DFT results

rubidium platinum carbide (Rb2PtC2) (P-3m1) by DFT (PBE) -> cell volume per atom 27.2 Å3/atom [measured: volume = 26.08 Å³/atom (diffraction)]